Q: What does r2SCAN give for orthorhombic BaAg<sub>2</sub>VS<sub>4</sub> (I222) (remark: without LO-TO splitting)?
A: The highest phonon wavenumber at q = 0 (without LO–TO splitting) is 420 cm-1.

Experimentally, SiC (3C (zinc blende), F-43m) at ambient pressure has a highest zone-centre phonon of 797.5 cm⁻¹ (292 K, FTIR reflectance).
Q: What does PBEsol give for 8H-SiC (P63mc) (at 2.5 GPa) (remark: without LO-TO splitting)?
A: The highest phonon wavenumber at q = 0 (without LO–TO splitting) is 952 cm-1.

Task: estimate the r2SCAN result for Zr2VAl3 (R-3m) (-2.4% uniaxial strain along [0001]) (remark: without LO-TO splitting).
Answer: highest phonon wavenumber at q = 0 (without LO–TO splitting) 463 cm-1

Q: What does r2SCAN give for L10 NiPd (P4/mmm) (remark: without LO-TO splitting)?
A: The highest phonon wavenumber at q = 0 (without LO–TO splitting) is 243 cm-1.

Q: What does r2SCAN give for monoclinic LuSbO<sub>4</sub> (P2/c) (remark: without LO-TO splitting)?
A: The highest phonon wavenumber at q = 0 (without LO–TO splitting) is 763 cm-1.

Q: What does rVV10 give for trigonal Hf<sub>2</sub>SnS<sub>2</sub>Se<sub>4</sub> (P3m1) ([11-20] axis strained uniaxially by -1%) (remark: without LO-TO splitting)?
A: The highest phonon wavenumber at q = 0 (without LO–TO splitting) is 309 cm-1.

Q: What does MACE-MPA-0 (machine-learned potential) give for tetragonal B<sub>2</sub>PSb (P-4m2) (remark: without LO-TO splitting)?
A: The highest phonon wavenumber at q = 0 (without LO–TO splitting) is 504 cm-1.

Q: What does r2SCAN give for cubic Pt<sub>4</sub>AlGa<sub>3</sub>Ge<sub>4</sub> (P-43m) (remark: without LO-TO splitting)?
A: The highest phonon wavenumber at q = 0 (without LO–TO splitting) is 274 cm-1.

In the lab, InAs (P63mc) shows a highest zone-centre phonon of 217.2 cm⁻¹ (nanostructure, 78 K, Raman scattering).
Task: estimate the PET-MAD-S 1.6 (machine-learned potential) result for 2H-indium arsenide ([11-20] axis strained uniaxially by +2%) (remark: without LO-TO splitting).
Answer: highest phonon wavenumber at q = 0 (without LO–TO splitting) 207 cm-1

Task: estimate the HSE06 result for Sc4S (R-3m) (at 0.5 GPa) (remark: without LO-TO splitting).
Answer: highest phonon wavenumber at q = 0 (without LO–TO splitting) 343 cm-1

Task: estimate the PBEsol result for In2Ga5Sb7 (R3m) (remark: without LO-TO splitting).
Answer: highest phonon wavenumber at q = 0 (without LO–TO splitting) 213 cm-1

Task: estimate the PBEsol result for cubic SrCaAu<sub>2</sub> (Fm-3m) (remark: without LO-TO splitting).
Answer: highest phonon wavenumber at q = 0 (without LO–TO splitting) 171 cm-1

Task: estimate the PET-OMAD-S (machine-learned potential) result for tetragonal AgIn<sub>4</sub>AlSe<sub>8</sub> (P-42m) (remark: without LO-TO splitting).
Answer: highest phonon wavenumber at q = 0 (without LO–TO splitting) 355 cm-1

Task: estimate the rVV10 result for BCl3 (P63/m) (at 1 GPa) (remark: without LO-TO splitting).
Answer: highest phonon wavenumber at q = 0 (without LO–TO splitting) 889 cm-1

Q: What does PET-MAD-S 1.6 (machine-learned potential) give for hexagonal pentacopper silicide (P-62m) ([11-20] axis strained uniaxially by -3%) (remark: without LO-TO splitting)?
A: The highest phonon wavenumber at q = 0 (without LO–TO splitting) is 291 cm-1.

Task: estimate the PET-OMAD-S (machine-learned potential) result for tetragonal Ti<sub>2</sub>W (I4/mmm) (remark: without LO-TO splitting).
Answer: highest phonon wavenumber at q = 0 (without LO–TO splitting) 268 cm-1